DFT (r2SCAN) run on Ba2Pd5Ge4 [No. 64] finished: cell volume per atom = 21.1 Å3/atom; vs measured: volume 20.69 Å³/atom (173 K, diffraction)
r2SCAN+rVV10 run on La4YAu2Bi [No. 12] finished: calculated band gap Eg = 0.00 eV
DFT (r2SCAN) run on Sc4Zr2C5 [No. 12], helium interstitial (He_i) finished: binding energy Eb of one inserted He atom = -0.48 eV, lattice volume expansion due to a single helium interstitial = 2.1 Å^3, change in total magnetic moment of the cell on adding one He atom = 0.00 μ_B
DFT (r2SCAN) run on Ru3Pt2 [No. 166] finished: shear modulus = 129 GPa, Young's modulus of elasticity = 340 GPa
DFT (r2SCAN) run on ordered Mg0.75Zn0.25CoSn0.25Ge0.75 [No. 129] finished: E_f = -0.14 eV atom⁻¹
DFT (r2SCAN) run on TaReIr2 [No. 25] finished: cell volume per atom = 15.0 Å3/atom
r2SCAN+D4 run on Li3Ag14HBr18 [P31m] finished: calculated band gap Eg = 1.67 eV
DFT (r2SCAN) run on Ni8SiSe15 [Cm] finished: cell volume per atom = 18.3 Å3/atom
DFT (r2SCAN) run on PbHg10Ge4Te20 [No. 82], (103)-oriented surface (remark: perhaps lowered by a distortion) finished: surface energy σ = 0.26 J/m²
DFT (PBEsol) run on AuMoN2 [No. 194] finished: net magnetic moment μ = 0.00 Bohr magnetons per atom
DFT (r2SCAN) run on CsY2Si2Te2 [No. 164] finished: E_f = -1.11 eV atom⁻¹
DFT (r2SCAN) run on BePtBr6 [No. 2] finished: density ρ = 4.69 g/cc, E_compound − E_competing phases = 20 meV per atom, atomization energy per atom = 2.81 eV atom⁻¹
hybrid DFT (HSE06) run on tellurium trioxide (TeO3) [No. 167] finished: calculated Eg^dir = 3.05 eV
r2SCAN+rVV10 run on NaSiO(OH)3 [No. 148] finished: net magnetic moment μ = 0.00 Bohr magnetons per atom
DFT (r2SCAN) run on LiB2PN4 [No. 121], (101)-oriented surface finished: surface energy σ = 1.04 J/m²
DFT (r2SCAN) run on NiGa2 [No. 225], (331)-oriented surface, no spin finished: surface energy σ = 1.36 J/m²
r2SCAN+U run on ZnV2O6 [C2/c] finished: E_f = -2.19 eV atom⁻¹
DFT (r2SCAN) run on α-quartz-type gallium orthoarsenate finished: cell volume per atom = 13.8 Å3/atom; vs measured: volume 13.61 Å³/atom (173 K, diffraction)
r2SCAN+rVV10 run on MgGa2SiN4 [No. 121], (102)-oriented surface finished: ionization potential (IP) = 5.34 eV
r2SCAN+rVV10 run on Sr3Mn2O8 [R-3m] finished: net magnetic moment μ = 0.00 Bohr magnetons per atom
DFT (r2SCAN) run on Ta7Ni18Pd3 [No. 59] finished: shear modulus = 100 GPa, Young's modulus of elasticity = 264 GPa
hybrid DFT (HSE06) run on zinc silicate phase IV finished: cell volume per atom = 11.7 Å3/atom; vs measured: Zn2SiO4 (R-3): volume 12.52 Å³/atom (diffraction)
hybrid DFT (HSE06) run on Ca26GeS27 [Fm-3m] finished: calculated electronic band gap Eg with SOC included = 3.11 eV
r2SCANh run on Mg24Zn4CrV3O32 [No. 139] finished: calculated band gap Eg = 1.62 eV
r2SCANh run on Mg3Ga2Te4O18 [P321] finished: E_f = -1.70 eV atom⁻¹
r2SCAN+D4 run on V6MoSe14 [No. 146] finished: energy barrier for interlayer sliding = 1.30 meV/Å²
PET-MAD corrected by r2SCAN, by classical dynamics run on Ba5PbBi6O17F [P1], element: O, temperature: 1200, vacancies: 2 finished: base-10 logarithm of the oxygen tracer diffusivity D* (or its upper bound) at 1200 K and 2% vacancies on the O sublattice, by MD using a DFT-corrected machine-learning potential = -6.20 cm²/s, log₁₀ σ_O (ionic, 1200 K, 2% of O sites vacant, value or upper limit) = -0.75 log₁₀ of S/cm, Arrhenius barrier E_act for O diffusion at a vacancy fraction of 2% on O sites, by MD with a DFT-corrected force field = 0.54 eV
DFT (r2SCAN) run on Ba15GdMgSc15O40 [P1], (001) surface finished: surface energy σ = 0.99 J/m²
DFT (r2SCAN) run on SnTe3 [No. 166] finished: cell volume per atom = 31.5 Å3/atom
DFT (r2SCAN) run on NaNb4C3As2 [No. 166] finished: density ρ = 6.66 g/cc, E_compound − E_competing phases = 79 meV per atom, atomization energy per atom = 6.13 eV atom⁻¹, density of states at the Fermi level = 0.40 per eV per atom
r2SCAN+rVV10 run on Ga2SnBi2 [No. 139] finished: shear modulus = 12 GPa, Young's modulus of elasticity = 34 GPa
r2SCAN+rVV10 run on ScHfP2 [No. 129] finished: bulk modulus K = 129 GPa